Simulation summary

Q: What does revTPSS give for AlGa2Sb2As (space group P3m1, #156)?
A: The volume is 27 Å³ per atom.

Q: What does HSE06 give for wurtzite MgS (space group P63mc)?
A: The calculated smallest direct gap is 4.451 eV.

Q: What does MACE-MPA-0 (machine-learned potential) give for barium hexafluorogermanate (space group R-3m, #166) (+2.4% biaxial strain in the (0001) plane)?
A: The volume is 15 Å³ per atom.
Experimentally, unstrained BaGeF6 (R-3m) has a volume of 13.63 Å³/atom (diffraction).

Task: estimate the LDA result for MnNiP2S6 (space group C2).
Answer: lowest optical phonon at the zone centre (negative if imaginary) 98.46 cm⁻¹

Task: estimate the PBE+U result for Fe3VMg2O8 (space group C2/m, #12).
Answer: formation energy -2.3 eV per atom

Task: estimate the PBE result for Al2GaScN4 (space group Pm, #6).
Answer: volume 12 Å³ per atom

Q: What does PET-OMat-S (machine-learned potential) give for In8CoLa2 (space group P4/mmm, #123)?
A: The formation energy is -0.4 eV per atom.

Q: What does Stillinger-Weber (force field) give for Zn2Cd3S3Se2 (space group Cm, #8)?
A: The shear modulus (Hill average) is 32.99 GPa, the Young's modulus (Hill average) is 84.55 GPa, the Poisson's ratio (Hill average) is 0.281, the longitudinal speed of sound in a polycrystal is 4.642 km/s, the transverse speed of sound in a polycrystal is 2.560 km/s and the elastic Debye temperature is 295.2 K.

Task: estimate the PBEsol result for scandium oxide (space group R-3c, #167) (-2% uniaxial strain along [1-100]).
Answer: lattice constant a 5.243 Å, lattice constant c 14.21 Å, density 4.006 g/cm³, mean distance to the nearest neighbour 2.044 Å, shortest distance from Sc to its first shell of neighbours 2.044 Å and longest distance from Sc to its first shell of neighbours 2.190 Å
Measurements on unstrained Sc2O3 (Ia-3) find a density of 3.86 g/cm³ (calculated theoretical (pore-free) density).

Q: What does LDA give for SnSiO4 (space group Pmma)?
A: The calculated smallest direct gap is 2.041 eV.

Q: What does PBE give for orthorhombic tridymite (silica) (space group C222_1, #20) (+2% uniaxial strain along [010]) (remark: doubtful)?
A: The hole mass (harmonic mean over directions) is 2.748 m_e.

Task: estimate the BLYP result for Li4NbO4 (space group I4/m).
Answer: density of states within about 0.2 eV of the Fermi level 0.030 states/eV per atom

Q: What does MACE-MPA-0 (machine-learned potential) give for Mg2TiSn3O10 (space group Cm) (+1.5% biaxial strain in the (001) plane)?
A: The energy relative to the unstrained cell is 5.273 meV/atom and the mean in-plane stress, positive in tension is 4.210 GPa.

Q: What does HSE06@PBE give for MgZnSn2O6 (space group R3) (+3.6% biaxial strain in the (0001) plane)?
A: The calculated band gap is 3.2 eV.

Q: What does LDA give for calcite-type gallium borate (+1% biaxial strain in the (10-10) plane) (remark: doubtful)?
A: The hole mass (harmonic mean over directions) is 1.429 m_e.

Q: What does MACE-MPA-0 (machine-learned potential) give for boron phosphate (space group P1, #1)?
A: The energy relative to the P3121 order is 90.75 meV/atom.